Pb₃Ru₇ (No. 12) / PBEsol (remark: without LO-TO splitting) / highest Γ-point phonon frequency: 237 cm-1
Al₄Cu₃Co (No. 65) / MACE-MPA-0 (machine-learned potential) (remark: without LO-TO splitting) / highest Γ-point phonon frequency: 337 cm-1
AgLa₂Si (No. 225) / SG4 (remark: without LO-TO splitting) / highest Γ-point phonon frequency: 193 cm-1
Ni₂Co₃Ru₂ (No. 160) / SevenNet-0 (machine-learned potential) (remark: not the ground state; without LO-TO splitting) / highest Γ-point phonon frequency: 313 cm-1
wurtzite-stannite HgAg₂GeS₄ / MACE-MPA-0+D3(BJ) (machine-learned potential) (remark: without LO-TO splitting) / highest Γ-point phonon frequency: 360 cm-1
Co2Cu3Au3 (P2/m) / EAM (force field) (remark: without LO-TO splitting) / highest Γ-point phonon frequency: 234 cm-1
VAg₃S₃Te (No. 160) / r2SCAN (remark: without LO-TO splitting) / highest Γ-point phonon frequency: 409 cm-1
Zn₂GePbP₄ (No. 82) / SevenNet-0 (machine-learned potential) (remark: without LO-TO splitting) / highest Γ-point phonon frequency: 311 cm-1
Co₃MoSi₄ (No. 146) / PET-OMat-S (machine-learned potential) (remark: without LO-TO splitting) / highest Γ-point phonon frequency: 446 cm-1
Ge₆SSe₂Te₃ (No. 12) / PET-OMat-S (machine-learned potential) (remark: without LO-TO splitting) / highest Γ-point phonon frequency: 180 cm-1
Ni₇W (No. 187) / EAM (force field) (remark: without LO-TO splitting) / highest Γ-point phonon frequency: 310 cm-1
GaNiIrMg (No. 216) / r2SCAN (remark: without LO-TO splitting) / highest Γ-point phonon frequency: 339 cm-1
C₄Br₆ (No. 12) / HSE06+D3(BJ) (remark: without LO-TO splitting) / highest Γ-point phonon frequency: 2327 cm-1
Mg₆W (No. 225) / PBEsol (remark: without LO-TO splitting) / highest Γ-point phonon frequency: 369 cm-1
AuMgSb (No. 216) / PBEsol (remark: without LO-TO splitting) / highest Γ-point phonon frequency: 198 cm-1
BaPt3Si (P4/nmm) / PBEsol (remark: without LO-TO splitting) / highest Γ-point phonon frequency: 399 cm-1
SnLu₂Te (No. 122) / PBEsol (remark: without LO-TO splitting) / highest Γ-point phonon frequency: 166 cm-1
Cr₂ZrSiC₄ (No. 156) / MACE-MPA-0 (machine-learned potential) (remark: without LO-TO splitting) / highest Γ-point phonon frequency: 662 cm-1
rock-salt NaF (Fm-3m) / PBEsol (remark: without LO-TO splitting) / highest Γ-point phonon frequency: 245 cm-1; vs experimental value: highest zone-centre phonon 250.5 cm⁻¹
CuMn₅Pt₆ (No. 12) / MACE-MPA-0 (machine-learned potential) (remark: not the ground state; without LO-TO splitting) / highest Γ-point phonon frequency: 224 cm-1
Cu₅CoPt₄ (No. 12) / SevenNet-l3i5 (machine-learned potential) (remark: without LO-TO splitting) / highest Γ-point phonon frequency: 224 cm-1
BaCu2S2 (I4/mmm), +1.5% uniaxial strain along [110], other dimensions held / PBEsol (remark: without LO-TO splitting) / highest Γ-point phonon frequency: 293 cm-1
BiIn₄Se₃ (No. 139) / PBEsol (remark: without LO-TO splitting) / highest Γ-point phonon frequency: 151 cm-1
wurtzite AlP (P63mc), -2.25% biaxial strain in the (0001) plane / PBEsol (remark: without LO-TO splitting) / highest Γ-point phonon frequency: 452 cm-1